In experiments on La3Al (Pm-3m), the Debye temperature is 160 K (single crystal, calorimetric, T^3 term of the low-temperature heat capacity in 5 T). We ran DFT (LDA) on La3Al [Pm-3m] and found that its elastic modulus C44 is 28.24 GPa, its Poisson's ratio (Voigt–Reuss–Hill average) is 0.287, its polycrystalline longitudinal sound velocity is 3.451 km/s, its aggregate shear-wave velocity V_S is 1.885 km/s and its Debye temperature (elastic) is 203.0 K.

We ran MACE-MPA-0 (machine-learned potential) on RhSrBaO4 [I4mm] and found that its elastic modulus C44 is 38.85 GPa.

When InAs (F-43m) is measured, the Poisson's ratio is 0.28 (polycrystal), the Knoop hardness is 380 kgf/mm² (25 g load, orientation-dependent), the longitudinal speed of sound is 4.2 km/s and the transverse speed of sound is 2.35 km/s. When InAs (sphalerite, F-43m) is measured, the Debye temperature is 249 K (0 K). When wurtzite indium monoarsenide [P63mc] is calculated with GFN1-xTB (tight binding), the elastic modulus C44 is 11.51 GPa, the Poisson's ratio (Voigt–Reuss–Hill average) is 0.371, the calculated Vickers hardness (empirical relation) is 2.248 GPa, the polycrystalline longitudinal sound velocity is 3.603 km/s, the aggregate shear-wave velocity V_S is 1.630 km/s and the Debye temperature (elastic) is 180.0 K.

When Ga2InScO6 [R3] is calculated with MACE-MPA-0 (machine-learned potential), the elastic modulus C44 is 68.77 GPa, the Poisson's ratio (Voigt–Reuss–Hill average) is 0.316, the polycrystalline longitudinal sound velocity is 6.891 km/s, the aggregate shear-wave velocity V_S is 3.576 km/s and the Debye temperature (elastic) is 531.5 K.

We ran PET-OMat-S (machine-learned potential) on Co2Ni2Cu [R3m] and found that its elastic modulus C44 is 69.12 GPa, its Poisson's ratio (Voigt–Reuss–Hill average) is 0.303, its polycrystalline longitudinal sound velocity is 5.726 km/s, its aggregate shear-wave velocity V_S is 3.042 km/s and its Debye temperature (elastic) is 455.2 K.

When AlCoRuTa [P4mm] is calculated with MACE-MPA-0 (machine-learned potential), the elastic modulus C44 is 94.70 GPa, the Poisson's ratio (Voigt–Reuss–Hill average) is 0.311, the polycrystalline longitudinal sound velocity is 5.671 km/s, the aggregate shear-wave velocity V_S is 2.971 km/s and the Debye temperature (elastic) is 410.6 K.

When In3PAs2 [I-4m2] is calculated with SevenNet-l3i5 (machine-learned potential), the elastic modulus C44 is 29.57 GPa, the Poisson's ratio (Voigt–Reuss–Hill average) is 0.287, the calculated Vickers hardness (empirical relation) is 3.759 GPa, the polycrystalline longitudinal sound velocity is 4.048 km/s, the aggregate shear-wave velocity V_S is 2.213 km/s and the Debye temperature (elastic) is 240.2 K.

When VNiLa2O6 [P4/mmm] is calculated with PET-OMat-S (machine-learned potential), the elastic modulus C44 is 14.85 GPa and the Poisson's ratio (Voigt–Reuss–Hill average) is 0.376.